Q: What does HSE06@PBE give for the (11-20) trigonal La2O2Se surface (P-3m1) (6.1 Å thin film)?
A: The calculated Eg (direct) is 3.170 eV.

Q: What does PBEsol give for monoclinic HfTiO4 (P21/m)?
A: The E_f is -3.29 eV atom⁻¹.
Experiment gives HfTiO4 (orthorhombic alpha-PbO2 type, disordered, Pbcn) a formation enthalpy of -2034 kJ/mol (powder, 298 K, oxide-melt solution calorimetry with tabulated oxide enthalpies).

Task: estimate the PBEsol result for an ultrathin sheet of GeBi2Te4 (remark: doubtful).
Answer: IP 4.63 eV

Task: estimate the PBEsol result for a neutral vacant gallium site (site 1 of 4) in trigonal Ga2AlN3 (P3m1) (cell size N_atoms = 48) (remark: doubtful).
Answer: net spin magnetisation per cell 2.998 μ_B

Task: estimate the LDA result for an ultrathin sheet of 1T-PtS2 (P-3m1) (layer count 3).
Answer: conduction band minimum below the vacuum level 5.17 eV

Q: What does PBE give for a (111)-oriented slab of Fe3Pt (thickness ≈ 9 Å, Ni substituted for the outermost Fe)?
A: The electron work function is 4.94 eV.

Q: What does r2SCAN+D3(BJ)-ATM give for monoclinic Ti3F6Br4Cl2 (C2/m)?
A: The cell volume per atom is 23.9 Å3/atom.

Q: What does PBEsol give for gold incorporated on the cobalt sublattice (site 1 of 2) in orthorhombic Co2NiAgAl4 (Pmmm) (dopant: Au, 12.5%)?
A: The DOS within ~0.4 eV of EF is 0.476 states/eV per atom, the spin polarization ratio near the Fermi energy is -7.35 %, the net spin magnetisation per cell is 3.048 μ_B and the largest local magnetic moment (spin contribution) is 0.604 μ_B.